Calculated properties

## 2H-SnS2 (P-3m1), +1.8% shear strain between [1-100] and [0001]
PET-OMat-S+D3(BJ) (machine-learned potential) results
remark: without LO-TO splitting
ω_max(Γ): 337 1/cm
observed: unstrained SnS2 (P-3m1): highest zone-centre phonon 339 cm⁻¹ (single crystal, room-temperature far-infrared reflectivity)

## trigonal GaInSb2 (#156)
LDA results
remark: without LO-TO splitting
ω_max(Γ): 212 1/cm

## orthorhombic TiZr3Se8 (#38)
PBEsol results
remark: doubtful: it relaxed to a cell whose proportions differ from the given one's by over 8%; without LO-TO splitting
ω_max(Γ): 297 1/cm

## cubic RuSe2 (#205)
PBE results
remark: without LO-TO splitting
ω_max(Γ): 262 1/cm

## NaCl-type BiSc
RPBE results
remark: without LO-TO splitting
ω_max(Γ): 174 1/cm

## tetragonal Rb3BrI2 (#123)
PET-OMAD-S (machine-learned potential) results
remark: without LO-TO splitting
ω_max(Γ): 97 1/cm

## Li2HgSiTe4 (I-42m)
MACE-MPA-0+D3(BJ) (machine-learned potential) results
remark: without LO-TO splitting
ω_max(Γ): 364 1/cm

## trigonal NiMnSeTe (#156)
PET-OMat-S (machine-learned potential) results
remark: without LO-TO splitting
ω_max(Γ): 178 1/cm

## orthorhombic SnSi2Ge3 (#44)
SevenNet-0 (machine-learned potential) results
remark: without LO-TO splitting
ω_max(Γ): 336 1/cm

## tetragonal BiLiRb2Cl6 (#123)
PBE results
remark: without LO-TO splitting
ω_max(Γ): 255 1/cm

## rhombohedral CrMo2N3 (#148)
MACE-MPA-0 (machine-learned potential) results
remark: without LO-TO splitting
ω_max(Γ): 626 1/cm

## orthorhombic Mo3WNbTa3 (#35)
PET-OMAD-S (machine-learned potential) results
remark: without LO-TO splitting
ω_max(Γ): 223 1/cm